formula  symmetry  system  method  bulk modulus [GPa]  expt.
orthorhombic Fe$_{3}$Ir$_{5}$  Cmmm  -  DFT (r2SCAN)  276  -
Ru3Al2Si4  Cmcm  -  DFT (r2SCAN)  201  -
trigonal Mg$_{2}$Al$_{2}$Te$_{2}$S$_{3}$  P$\bar{3}$m1  -  r²SCAN+rVV10  36  -
FeSbTe  P21/c  -  DFT (r2SCAN)  71  -
antiperovskite Mn$_{3}$ZnN  -  -  DFT (r2SCAN)  131  -
tetragonal Rh$_{4}$Zn$_{3}$As  P4/mmm  -  DFT-PBEsol  205  -
tetragonal Mg$_{3}$MnTe$_{4}$  P$\bar{4}$m2  -  DFT (r2SCAN)  38  -
hexagonal KGeP  P6$_{3}$mc  -  DFT (r2SCAN)  40  -
tetragonal Fe$_{2}$Ir$_{3}$  I4/mmm  -  DFT (r2SCAN)  264  -
tetragonal ordered PbSe$_{0.75}$S$_{0.25}$  P4/mmm  -  r²SCAN+rVV10  56  -
monoclinic Mg$_{3}$(BO$_{3}$)(OH)$_{2}$F  Pm  -  r²SCAN+rVV10  119  -
cubic CdO  Fm$\bar{3}$m  -  DFT (r2SCAN)  149  bulk modulus = 148 GPa (monteponite, 298 K, isothermal, K' fixed at 4)
monoclinic Ti$_{5}$Te$_{8}$  C2/m  -  DFT (r2SCAN)  47  -
NaCl-type SrO  -  -  r²SCAN+rVV10  97  bulk modulus = 91 GPa (powder, high-pressure X-ray diffraction)
Mn3(SeO3)4  P-1  -  r²SCAN+U+rVV10  29  -
orthorhombic Ti$_{3}$GeO$_{8}$  C222  -  DFT (r2SCAN)  200  -
orthorhombic Cr2Mo3O12  Pbcn  -  r²SCAN+U  42  Cr2Mo3O12 (monoclinic P2_1/a (alpha), P21/c): bulk modulus = 28.7 GPa (high-pressure synchrotron powder XRD)
L10 CoNi  P4/mmm  -  DFT (r2SCAN)  224  -
Zr2Zn  I4/mmm  -  DFT (r2SCAN)  104  -
thortveitite (Sc$_{2}$Si$_{2}$O$_{7}$)  -  spin polarisation off  DFT (r2SCAN)  173  -
monoclinic Sc$_{6}$Sb$_{5}$Te  C2/m  -  DFT (r2SCAN)  70  -
tetragonal Mo$_{3}$Si$_{4}$  I4/mmm  -  DFT (r2SCAN)  228  -
Al2Se3  Cc  -  DFT (r2SCAN)  35  -
V3Mo2B6  Cmmm  -  DFT (r2SCAN)  306  -
monoclinic CuMgInTe$_{3}$  Cm  -  DFT (r2SCAN)  44  -
triclinic Na$_{4}$VO$_{4}$  P$\bar{1}$  -  DFT (r2SCAN)  57  -
TaGe  Pnma  -  DFT (r2SCAN)  182  -
B1 ThC  -  spin polarisation off  DFT (r2SCAN)  139  ThC (Fm-3m): bulk modulus = 125 GPa
HfCoGa  P-62m  -  DFT (r2SCAN)  156  -
tetragonal Ba$_{4}$Ta$_{4}$O$_{11}$  P4/mmm  -  DFT (r2SCAN)  172  -
tetragonal CuInSnSe$_{4}$  I$\bar{4}$  -  r²SCAN+rVV10  37  -
SrRh2H7  I4/mmm  -  DFT (r2SCAN)  33  -